{"formula": "ordered Sc0.75Al0.25N", "sg": "P-43m, cubic", "case": "uniaxial [110] strain of +1.5%, laterally clamped", "xc": "r2SCAN meta-GGA", "theoretical smallest direct gap [eV]": 2.859}
{"formula": "3C-silicon carbide", "sg": "F-43m, cubic", "case": "+3% isotropic strain within the (111) plane", "xc": "PBEsol+D3(BJ)", "theoretical band gap [eV]": 1.1, "experiment": "unstrained SiC (F-43m): band gap 2.3 eV"}
{"formula": "Eu2Pt5Pd2In16", "sg": "Cmmm", "xc": "PBE+U", "largest spin moment on one atom [μB]": 6.730}
{"formula": "GeBi4Te7", "sg": "P-3m1", "case": "-0.5% biaxial strain in the (0001) plane", "xc": "rev-vdW-DF2", "lattice constant a [Å]": 4.366, "lattice constant c [Å]": 24.08, "density [g/cm³]": 7.526, "mean distance to the nearest neighbour [Å]": 3.076, "shortest distance from Ge to its first shell of neighbours [Å]": 3.014, "longest distance from Ge to its first shell of neighbours [Å]": 3.014, "experiment": "unstrained GeBi4Te7 (hexagonal, P-3m1): density 7.61 g/cm³; unstrained GeBi4Te7 (trigonal, P-3m1): a = 4.348 Å"}
{"formula": "ScGaO3", "sg": "C2/m, monoclinic", "xc": "DFT (PBE)", "theoretical smallest direct gap [eV]": 3.585}
{"formula": "NaBi2", "sg": "Fd-3m, cubic", "xc": "PET-OMAD-S (machine-learned potential)", "energy of formation [eV per atom]": -0.2}
{"formula": "SnPb4Si", "sg": "P3m1", "case": "at 4.5 GPa", "xc": "optB88-vdW", "volume [Å³ per atom]": 35}
{"formula": "LiBiHf2O6", "sg": "C2/m", "xc": "MACE-MPA-0+D3(BJ) (machine-learned potential)", "energy of formation [eV per atom]": -2.7}
{"formula": "Nb2VN3", "sg": "C2/m", "case": "+3% biaxial strain in the (001) plane", "xc": "PET-OMat-S (machine-learned potential)", "volume [Å³ per atom]": 11}
{"formula": "TaW3S8", "sg": "Pmm2", "xc": "GFN1-xTB (tight binding)", "density of states within about 0.4 eV of the Fermi level [states/eV per atom]": 0.285, "shear modulus (Hill average) [GPa]": 32.92, "Young's modulus (Hill average) [GPa]": 84.14, "Poisson's ratio (Hill average)": 0.278}
{"formula": "YInGa2O6", "sg": "P-3m1, trigonal", "xc": "SevenNet-0+D3(BJ) (machine-learned potential)", "elastic constant C44 [GPa]": 85.35, "Poisson's ratio (Hill average)": 0.330, "longitudinal speed of sound in a polycrystal [km/s]": 6.453, "transverse speed of sound in a polycrystal [km/s]": 3.248, "elastic Debye temperature [K]": 471.1}
{"formula": "MnFeCo3Ni3", "sg": "P4mm, tetragonal", "case": "+1.5% isotropic strain within the (001) plane", "xc": "DFT (PBEsol)", "net moment [μB per atom]": 1.4}
{"formula": "Pb2Bi2Se5", "sg": "P-3m1, trigonal", "case": "-1% isotropic strain within the (0001) plane", "xc": "GFN1-xTB (tight binding)", "volume [Å³ per atom]": 26}
{"formula": "nickel (Ni)", "xc": "AM05", "density of states within about 0.2 eV of the Fermi level [states/eV per atom]": 1.629, "mean Fermi velocity [10⁵ m/s]": 2.939, "spin polarisation near the Fermi level [%]": -79.27, "largest spin moment on one atom [μB]": 0.662, "experiment": "ordered moment 0.6 μB (for Ni, reduced to saturation at 0 K)"}
{"formula": "SrCaPbTiO6", "sg": "I-4, tetragonal", "xc": "HSE06 hybrid DFT", "theoretical smallest direct gap [eV]": 3.214}
{"formula": "Zr5HfCN5", "sg": "P3m1, trigonal", "case": "uniaxially strained by +1.5% along [1-100]", "xc": "PET-OMat-S (machine-learned potential)", "volume [Å³ per atom]": 12}
{"formula": "ZrPdNi2Si4", "sg": "Pm, monoclinic", "case": "+4.5% isotropic strain within the (001) plane", "xc": "DFT (PBEsol)", "longest distance from Zr to its first shell of neighbours [Å]": 3.272, "strain normal to the (001) plane [%]": -7.153}
{"formula": "PtWTe4", "sg": "P2/m, monoclinic", "xc": "MS2", "density of states within about 0.2 eV of the Fermi level [states/eV per atom]": 0.593}
{"formula": "CdSnSeTe", "sg": "R3m", "xc": "PET-OMat-S (machine-learned potential)", "elastic constant C11 [GPa]": 55.02, "elastic constant C12 [GPa]": 30.04, "elastic constant C13 [GPa]": 17.69, "elastic constant C33 [GPa]": 38.34, "elastic constant C44 [GPa]": 2.62}
{"formula": "YHg", "sg": "Pm-3m, cubic", "xc": "DFT-LDA", "volume [Å³ per atom]": 24, "experiment": "volume 24.92 Å³/atom (diffraction)"}
{"formula": "rock salt rubidium hydride", "sg": "Fm-3m, cubic", "case": "+1.5% isotropic strain within the (001) plane", "xc": "PET-MAD-S 1.6 (machine-learned potential)", "volume [Å³ per atom]": 27, "experiment": "unstrained RbH (Fm-3m): volume 27.50 Å³/atom (diffraction)"}
{"formula": "MgCo6Sn6", "sg": "P6/mmm, hexagonal", "xc": "r2SCAN meta-GGA", "density [g/cm³]": 8.815, "mean distance to the nearest neighbour [Å]": 2.623, "lattice constant a [Å]": 5.325, "lattice constant c [Å]": 8.364, "mean distance from the Sn site to its first shell of neighbours [Å]": 2.661}
{"formula": "β-tin nitride", "xc": "MACE-MPA-0 (machine-learned potential)", "shear modulus (Hill average) [GPa]": 36.59, "Young's modulus (Hill average) [GPa]": 100.2, "elastic constant C11 [GPa]": 178.0, "elastic constant C12 [GPa]": 103.2, "elastic constant C13 [GPa]": 92.98, "elastic constant C33 [GPa]": 223.6, "experiment": "Sn3N4 (γ, spinel, Fd-3m): shear modulus 64 GPa (nanoindentation)"}
{"formula": "B3 magnesium oxide", "case": "in the unit cell of ZnO", "xc": "SevenNet-0 (machine-learned potential)", "bulk modulus [GPa]": 107, "experiment": "unstrained MgO (magnesiowustite): bulk modulus 160 GPa (isothermal)"}